Computed values

[DFT (PBEsol)] Hf8NiPd [P4/mmm, no. 123], uniaxial [110] strain of -1%: N(E) within ~0.2 eV of EF = 1.009 states/eV per atom, strain energy Es = 0.777 meV/atom, uniaxial stress σ (positive in tension) = -1.128 GPa
[DFT (PBEsol)] ZnPb4S3Se2 [I4/mmm, no. 139]: atomic volume = 25.6 Å³ per atom
[HLE17] SrCdGeSe4 [Ama2, no. 40]: hole effective mass (harmonic mean over directions) = 0.906 m₀
[hybrid DFT (HSE06)] V5Al2C3 [R-3m, no. 166], +1.5% shear deformation between [1-100] and [11-20]: computed band-gap energy = 0.00 eV
[r2SCAN+rVV10] Kr [Im-3m], at 4 GPa: computed band-gap energy = 8.31 eV [experimental value: Kr (solid, Fm-3m) at ambient pressure: band gap 11.7 eV]
[HSE06+D3(BJ)] C12H14Cl4N4O2Pt [P-1, no. 2], at 3 GPa (remark: doubtful): hole effective mass (harmonic mean over directions) = 4.393 m₀
[DFT (r2SCAN)] KSeO4 [P-1, no. 2]: lowest optical phonon frequency at Γ (imaginary shown as negative) = 60.99 cm-1
[PET-MAD-S 1.6 (machine-learned potential)] Rb3NaAu2P2 [Pm] (remark: without LO-TO splitting): ω_max(Γ) = 306 cm-1
[r2SCAN+D3(BJ)-ATM] zinc sulphide [P3m1, no. 156], at 6 GPa: computed smallest valence-to-conduction band gap at the same k-point = 3.062 eV [experimental value: ZnS (β, F-43m) at ambient pressure: band gap 3.54 eV (300 K)]
[PBEsol+DMFT] Cu2MnGeS4 [I-42m, no. 121]: largest paramagnetic-state d-shell local moment at long times = 4.757 Bohr magnetons, largest equal-time local magnetic moment of any d shell = 4.784 Bohr magnetons
[DFT (PBEsol)] CDP [Fdd2, no. 43]: atomic volume = 14.4 Å³ per atom [experimental value: CsH2PO4 (P21/m): volume 14.67 Å³/atom (diffraction)]
[DFT (PBEsol)] eta-manganese(II) nitride [I4/mmm, no. 139], magnetic ordering: ferromagnetic: atomic volume = 9.3 Å³ per atom